Task: estimate the DFT (PBE) result for CoAuCu₂Sn₄ in P3m1 (uniaxially strained by -2% along [11-20]).
Answer: volume 19.5 Å³ per atom

When unstrained Ti2Ga (P63/mmc) is measured, the volume is 16.15 Å³/atom (diffraction).
Q: What does DFT (PBE) give for Ti₂Ga in P6₃/mmc (uniaxially strained by -1% along [11-20])?
A: The volume is 16.1 Å³ per atom.

Task: estimate the DFT (PBEsol) result for La₂HgPbSi₂ in Imm2 (uniaxially strained by +0.75% along [100]).
Answer: volume 25.3 Å³ per atom

Task: estimate the SevenNet-0 (machine-learned potential) result for Sr2SbTaO6 in P4/mmm.
Answer: volume 14.7 Å³ per atom

Task: estimate the MEAM (force field) result for FeCo₄Ni₃ in P3m1.
Answer: volume 11.1 Å³ per atom

Q: What does DFT (r2SCAN) give for GeSi₂O₆ in C222 (under 6 GPa)?
A: The volume is 14.0 Å³ per atom.

Task: estimate the PET-OMat-S (machine-learned potential) result for PtInSn in I-4m2.
Answer: volume 22.8 Å³ per atom

Task: estimate the DFT (PBE) result for Co₂FeSi in Fm-3m.
Answer: volume 11.1 Å³ per atom

Q: What does DFT (PBEsol) give for Co₂InCu in Cm?
A: The volume is 13.0 Å³ per atom.

Experimentally, GaN (P63mc) has a volume of 11.52 Å³/atom (diffraction).
Task: estimate the DFT (PBE) result for wurtzite GaN in P63mc.
Answer: volume 11.8 Å³ per atom

Q: What does MACE-MPA-0 (machine-learned potential) give for SiGe₃ in P-6m2?
A: The volume is 22.7 Å³ per atom.

As measured, unstrained Sb2Te3 (R-3m) has a volume of 31.24 Å³/atom (diffraction).
Task: estimate the PBE+D3(BJ) result for Sb₂Te₃ in Pnma (uniaxially strained by +2.4% along [001]).
Answer: volume 31.8 Å³ per atom

Q: What does DFT (PBE) give for SrNi₅As₃ in Cmcm?
A: The volume is 15.3 Å³ per atom.

Q: What does DFT (PBE) give for Sn2SbAuS5 in P3m1?
A: The volume is 24.6 Å³ per atom.

Q: What does DFT (PBEsol) give for Co₃GeSi₄ in R3?
A: The volume is 12.0 Å³ per atom.

Task: estimate the GFN1-xTB (tight binding) result for C7Sn in P3m1.
Answer: volume 7.5 Å³ per atom